Computed values

Within DFT (LDA), Ba4SbTe2Cl (space group I4/mmm) is found to have an average volume per atom of 39.0 Å³ per atom.
Within DFT (LDA), Pd₃Ca₂Si (space group R3̄m) is found to have an average volume per atom of 17.2 Å³ per atom.
SnY (space group P2₁/m) was studied in MACE-MPA-0 (machine-learned potential), where its average volume per atom equals 27.7 Å³ per atom.
aluminum phosphide (space group P4₂/mnm) was studied in DFT-PBEsol, where its average volume per atom equals 21.4 Å³ per atom.
Bi₂SnGaZnSb (space group Imm2) was studied in DFT-PBEsol, where its average volume per atom equals 32.3 Å³ per atom.
Within DFT-PBEsol, Hf₂PbCaO₆ (space group Imm2) is found to have an average volume per atom of 13.2 Å³ per atom.
double perovskite ScNaCs₂Br₆ (space group Fm3̄m) was studied in PET-OMat-S (machine-learned potential), where its average volume per atom equals 35.8 Å³ per atom.
Within DFT (r2SCAN), CrCo5 (space group P4/mmm) is found to have an average volume per atom of 10.9 Å³ per atom.
Within hybrid DFT (HSE06), Ta₄Ti₄SiGe₃ (space group Amm2) (+1.2% biaxial strain in the (100) plane) is found to have an average volume per atom of 17.1 Å³ per atom.
Within MS1, Al₂InZr (space group I4̄m2) is found to have an average volume per atom of 19.0 Å³ per atom.
Ni₂Pd₂V (space group C2/m) was studied in DFT-PBEsol, where its average volume per atom equals 12.5 Å³ per atom.
Within SG4, Ir₂YCa (space group P4/mmm) is found to have an average volume per atom of 19.2 Å³ per atom.
Within SevenNet-l3i5 (machine-learned potential), Ga₅NiCoLa (space group Imm2) is found to have an average volume per atom of 17.1 Å³ per atom.
SnAuAgPd₃ (space group Pm) was studied in OFR2, where its average volume per atom equals 16.2 Å³ per atom.
Al₂Ba₂O₅ (space group I4̄2m) was studied in PBEsol+D3, where its average volume per atom equals 13.7 Å³ per atom.
SrAu2GaSn (space group I-4m2) was studied in DFT-PBEsol, where its average volume per atom equals 23.0 Å³ per atom.
Within SevenNet-0 (machine-learned potential), TaNbW10 (space group P-1) is found to have an average volume per atom of 16.4 Å³ per atom.
HgAs₂S₄ (space group C2/m) was studied in DFT (r2SCAN), where its average volume per atom equals 23.6 Å³ per atom.
Mg₂SrTeO₆ (space group R3̄) (at 2.5 GPa) was studied in r2SCAN+D4, where its average volume per atom equals 12.4 Å³ per atom.
Zr4CSb2P (space group P-3m1) was studied in OFR2, where its average volume per atom equals 19.3 Å³ per atom.
Within HISS, SnZnSe (space group P3m1) is found to have an average volume per atom of 22.5 Å³ per atom.
Within hybrid DFT (HSE06), δ′-niobium nitride (space group P6₃/mmc) (+0.8% uniaxial strain along [0001]) is found to have an average volume per atom of 10.5 Å³ per atom. Experimentally, unstrained NbN (P63/mmc) has a volume of 10.55 Å³/atom (diffraction).
Within MACE-MPA-0+D3(BJ) (machine-learned potential), AlSiS (space group R3̄m) (+1.5% biaxial strain in the (0001) plane) is found to have an average volume per atom of 20.5 Å³ per atom.
Within hybrid DFT (HSE06), Pd₆Ti₂ZrMg₃ (space group Immm) is found to have an average volume per atom of 16.2 Å³ per atom.
Al₄P₃Sb (space group Amm2) (-3.6% uniaxial strain along [100]) was studied in PET-OMAD-S (machine-learned potential), where its average volume per atom equals 22.0 Å³ per atom.
AlN (space group F-43m) was studied in MS-B86bl, where its average volume per atom equals 10.6 Å³ per atom. When AlN (P63mc) is measured, the volume is 10.43 Å³/atom (diffraction).
Within GFN1-xTB (tight binding), Al5PAs3Sb (space group Imm2) is found to have an average volume per atom of 22.2 Å³ per atom.
Within HSE12s, rutile TiO2 (space group P42/mnm) is found to have an average volume per atom of 10.2 Å³ per atom. When it is measured, the volume is 10.40 Å³/atom (diffraction).
Within r2SCAN+D3(BJ), MoWS₃Se (space group P3m1) (at 2 GPa) is found to have an average volume per atom of 17.9 Å³ per atom.
Within rigid-ion Morse (force field), strontium stannate (space group Pm3̄m) (at 10 GPa) is found to have an average volume per atom of 12.7 Å³ per atom. As measured, SrSnO3 (Pnma) at ambient pressure has a volume of 13.07 Å³/atom (diffraction).
Within DFT-PBEsol, AuSr₆N (space group C2/m) is found to have an average volume per atom of 37.9 Å³ per atom.
Within hybrid DFT (HSE06), MnNa₂GeS₄ (space group I4̄) is found to have an average volume per atom of 24.1 Å³ per atom.